Simulation summary

| Compound | Space group | Functional | Volume [Å³ per atom] | expt. |
|---|---|---|---|---|
| MgTiN2 | Pnma | MACE-MPA-0+D3(BJ) (machine-learned potential) | 11.2 | - |
| Li8Na4Hg3Pb | Pm-3m | DFT (PBEsol) | 20.2 | - |
| Mg2SnSiN4 | Pm | MACE-MPA-0 (machine-learned potential) | 12.7 | - |
| rock-salt ZrN | - | DFT (r2SCAN) | 12.1 | volume = 11.99 Å³/atom (diffraction) |